compound  symmetry  system  experiment  method  remark  result
trigonal KMgLaH$_{6}$  P3m1  -  -  GGA-PBEsol  -  reciprocal of the direction-averaged inverse hole effective mass 0.985 m_e
tetragonal ordered BaHf$_{0.5}$Zr$_{0.5}$O$_{3}$  P4/mmm  keeping the Sr$_{2}$HfZrO$_{6}$ lattice  -  HSE06@PBE  -  computed smallest direct gap 5.425 eV
rhombohedral AsSbSeTe$_{2}$  R3m  -  -  PBE+D2  doubtful: it includes the strain energy of another functional's geometry  ΔE$_{f}$ -0.13 eV atom⁻¹
monoclinic ordered YBiSe$_{1.5}$Te$_{1.5}$  Cm  ε$_{biax}$ = -3% in the (100) plane  -  PBE0@PBE  -  computed smallest direct gap 2.145 eV
orthorhombic La$_{2}$AgPbSi$_{2}$  Imm2  -  -  MACE-MPA-0 (machine-learned potential)  -  ΔE$_{f}$ -0.45 eV atom⁻¹
HgSnSe3  P3m1  +3.6% uniaxial strain along [11-20], other dimensions held  -  r2SCAN+D3(BJ)  -  density of states N(E) averaged over approximately E$_{F}$ ± 0.2 eV 0.421 states/eV per atom
SnSi5Ge6  C2  -  -  r²SCAN  -  volume per atom 22.4 Å^3/atom
hexagonal BN  P$\bar{6}$m2  -  BN (F-43m): volume = 5.91 Å³/atom (diffraction)  GFN1-xTB (tight binding)  -  volume per atom 9.2 Å^3/atom
tetragonal ordered Ge$_{0.9}$Si$_{0.1}$  I$\bar{4}$m2  ε$_{biax}$ = +2.4% in the (001) plane  -  PET-OMat-S (machine-learned potential)  -  volume per atom 24.2 Å^3/atom
hexagonal K$_{4}$PCl  P$\bar{6}$m2  -  -  GGA-PBEsol  doubtful  reciprocal of the direction-averaged inverse hole effective mass 1.682 m_e
monoclinic IrPd$_{3}$Si$_{4}$  Pm  -  -  PET-OMat-S (machine-learned potential)  -  bulk modulus K 159 GPa
rhombohedral W$_{3}$Mo$_{4}$  R3m  +1.5% strain along [0001], no Poisson relaxation  -  EAM (force field)  -  strain energy E$_{s}$ 4.996 meV atom⁻¹; uniaxial stress (tension positive) 6.620 GPa
ScCoSn  Pnma  -  -  GGA-PBE  -  length of lattice vector a 6.847 Å; b-axis lattice constant 4.437 Å; c-axis length 7.237 Å
stannite Cu$_{2}$CdSnSe$_{4}$  I$\bar{4}$2m  [110] axis strained uniaxially by +1%  unstrained Cu2CdSnSe4 (stannite, I-42m): band gap = 0.94 eV (300 K, direct, average or recommended value)  r2SCAN+D3(BJ)  -  computed band-gap energy 0.00 eV
tetragonal GaTaO$_{4}$  I4$_{1}$/amd  -  -  GGA-PBE  doubtful  reciprocal of the direction-averaged inverse hole effective mass 1.026 m_e
tetragonal Fe$_{2}$CoNi  P4/mmm  ε$_{biax}$ = -1% in the (001) plane  -  GGA-PBE  -  density of states N(E) averaged over approximately E$_{F}$ ± 0.2 eV 1.210 states/eV per atom; spin polarization ratio near the Fermi energy -73.63 %; largest atomic spin magnetic moment 2.813 μ_B; strain energy E$_{s}$ 0.765 meV atom⁻¹